First-principles data

Ca2ReNi2 in C2/m | PBEsol | V/N: 18 Å³ per atom
In3CuCl4 in I-42m | PBEsol | V/N: 34 Å³ per atom
Ca₂Au in Cmce | r2SCAN | V/N: 34 Å³ per atom
YZnPO in P4/nmm | r2SCAN | V/N: 16 Å³ per atom
Re₃S₃Se₂Te in Cm | rVV10 | V/N: 21 Å³ per atom
MgCd₃Zn₂O₆ in P3m1 | r2SCAN+rVV10 | V/N: 14 Å³ per atom
SrNbO₃ in R3̄c | SevenNet-0 (machine-learned potential) | V/N: 14 Å³ per atom [experiment: SrNbO3 (Pnma): volume 13.07 Å³/atom (diffraction)]
Mo3S2SeTe3 in Cm, at 4 GPa | PET-OMAD-S+D3(BJ) (machine-learned potential) | V/N: 19 Å³ per atom
Pb₂Zn₄S₅Se in R3m | r2SCAN | V/N: 24 Å³ per atom
CsRbLi₂I₄ in Imm2 | PBEsol | V/N: 40 Å³ per atom
CaScPt2Al in I-4m2 | PET-OMAD-S (machine-learned potential) | V/N: 20 Å³ per atom
In₃Zn in Pm3̄m | PBEsol | V/N: 23 Å³ per atom
K₂GaBiO₄ in P2/m | HISS+SOC | V/N: 15 Å³ per atom
BaSr₂NiO₄ in C2/c | PET-OMat-S (machine-learned potential) | V/N: 17 Å³ per atom
RbAlS₂ in C2/c | PET-MAD-S 1.6 (machine-learned potential) | V/N: 29 Å³ per atom
CsKH₂S₂ in Pm | PET-OMat-S (machine-learned potential) | V/N: 29 Å³ per atom
Ti₂CuGe in P4/mmm | LDA | V/N: 14 Å³ per atom
Cu₃Al₅ in Amm2 | r2SCAN | V/N: 14 Å³ per atom
Cs₂GeCl₅Br in I4mm, +0.8% uniaxial strain along [110] | HSE06 | V/N: 33 Å³ per atom
polonium(IV) oxide in Fm3̄m, +2% biaxial strain in the (001) plane | HISS+SOC | V/N: 14 Å³ per atom [experiment: unstrained PoO2 (Fm-3m): volume 15.33 Å³/atom (diffraction)]
Y₃Sc₂GaN₆ in P3m1 | PBEsol | V/N: 12 Å³ per atom
Mg₂HgZnTe₄ in Pmm2, +0.8% biaxial strain in the (100) plane | MACE-MPA-0 (machine-learned potential) | V/N: 34 Å³ per atom
Au₆Sn₂BiSb₃ in Amm2 | r2SCAN | V/N: 24 Å³ per atom
InGaN2 in P3m1, -3% uniaxial strain along [0001] | GFN1-xTB (tight binding) | V/N: 15 Å³ per atom